Calculated properties

beta-Mn2V2O7 (C2/m, no. 12) by PBEsol (remark: doubtful: the gap is so narrow that the bands may be crossed or inverted) → theoretical bandgap 0.0 eV [measured: band gap 1.75 eV (beta, monoclinic thortveitite-like, powder, UV-vis diffuse reflectance)]
InGaN2 (Pmn21), +1% uniaxial strain along [010] by HSE06@PBE → theoretical bandgap 1.2 eV [measured: In0.5Ga0.5N (alloy, wurtzite, P63mc): band gap 1.75 eV (film, 295 K, optical absorption)]
PbSb2O6 (P-31m, no. 162), +1.6% biaxial strain in the (10-10) plane by rev-vdW-DF2 → theoretical bandgap 1.6 eV [measured: PbSb2O6 (P-31m): optical gap 3.54 eV (taking the edge as indirect, at an unstated temperature, by diffuse reflectance, on a powder)]
MgPd6Au (P4/mmm, no. 123) by rVV10 → theoretical bandgap 0.0 eV
Pb6SeTe5 (P2/m) by LDA (VWN) → theoretical bandgap 0.5 eV
α-PbO2-type SnO2 by PBE → theoretical bandgap 1.0 eV [measured: SnO2 (Pbcn): band gap 3.74 eV (film, optical transmission)]
PdSe2 (Pa-3, no. 205), +3% biaxial strain in the (010) plane by r2SCAN+rVV10 → theoretical bandgap 0.0 eV [measured: unstrained PdSe2 (Pbca): band gap 0.4 eV (thermal gap)]
α-WO3 (P4/nmm, no. 129), +3% shear strain between [001] and [110] by HSE06@PBE → theoretical bandgap 2.2 eV [measured: unstrained WO3 (monoclinic I (γ-WO3), P21/c): band gap 2.79 eV (powder, sheet-like crystals, mainly {002} facets)]
LaYAl2O6 (I-42m, no. 121), at 8 GPa by LDA → theoretical bandgap 3.5 eV
ordered Ba0.5Ca0.5HfO3 (P4/mmm, no. 123) by HSE06+D3(BJ) → theoretical bandgap 5.2 eV
In2PAs (P-4m2) by PBEsol (remark: doubtful: the gap is so narrow that the bands may be crossed or inverted) → theoretical bandgap 0.1 eV
KMgSb (P4/nmm), -4.5% biaxial strain in the (110) plane, other dimensions held by HSE06@PBE → theoretical bandgap 1.9 eV
Si2GeN4 (P21/m, no. 11), -1.2% biaxial strain in the (100) plane by PBEsol → theoretical bandgap 3.8 eV
Li4Ru3NiO8 (R-3m, no. 166) by PBEsol → theoretical bandgap 0.0 eV
hexagonal BN, -2% uniaxial strain along [11-20] by GW (G0W0 from PBE) → theoretical bandgap 5.2 eV [measured: unstrained BN (hexagonal, P63/mmc): band gap 6.0 eV (direct)]
MoReS3Se (P3m1, no. 156), -1.5% biaxial strain in the (0001) plane by r2SCAN+rVV10 → theoretical bandgap 0.0 eV
ordered Mg0.5Zn0.5Te (P3m1, no. 156) by PBEsol → theoretical bandgap 1.4 eV
SnGeSi4O12 (C2, no. 5) by LDA → theoretical bandgap 3.7 eV
Ru2Ga (Cmmm, no. 65) by LAK → theoretical bandgap 0.0 eV
WSSe, 2D sheet by GFN1-xTB (tight binding) → theoretical bandgap 0.0 eV
bronze-phase TiO2, +3.6% uniaxial strain along [001] by AM05 → theoretical bandgap 2.7 eV [measured: TiO2 (TiO2 (B), C2/m): band gap 3.0 eV (n-type)]
VNbO4 (Cmmm), +2% biaxial strain in the (010) plane by PBE → theoretical bandgap 0.0 eV
ordered W0.5Mo0.5S2 (R3m, no. 160), +2.25% biaxial strain in the (0001) plane, other dimensions held by PBE+D3(BJ) → theoretical bandgap 0.5 eV [measured: W0.5Mo0.5S2 (R3m): band gap 2.2 eV (nanostructure, 1 layer, 295 K, scanning tunnelling spectroscopy)]
Sc2PBr (Ima2, no. 46), on the lattice of In2PBr by PBEsol → theoretical bandgap 0.0 eV
InTe, 2D sheet, -1% biaxial strain in its plane by LDA → theoretical bandgap 1.7 eV
CdZnSe2 (P3m1) by HSE06@PBE → theoretical bandgap 1.6 eV [measured: CdZnSe2 (alloy, F-43m): band gap 2.1 eV (experimental value quoted from Adachi's 2009 compilation)]
NbO2 (Fm-3m, no. 225) by AM05 → theoretical bandgap 0.0 eV [measured: NbO2 (I41/a): band gap 0.88 eV]
rhombohedral BaTiO3 by GW (G0W0 from PBE) → theoretical bandgap 4.2 eV [measured: BaTiO3 (P4mm): band gap 3.3 eV (n-type)]
ordered Cs0.5Rb0.5CuHfN2 (I-42m, no. 121), +1.5% biaxial strain in the (001) plane, other dimensions held by HSEsol → theoretical bandgap 1.0 eV
TaNbCN (Pmm2, no. 25) by AM05 → theoretical bandgap 0.0 eV
Ga3PAs2 (I-4m2, no. 119) by PBEsol → theoretical bandgap 0.8 eV
Zn2In2O5 (P63/mmc, no. 194), +1% biaxial strain in the (0001) plane by PBE0@PBE → theoretical bandgap 3.1 eV [measured: Zn2In2O5 (phase not stated): band gap 2.9 eV (3.6e+20 carriers per cm³)]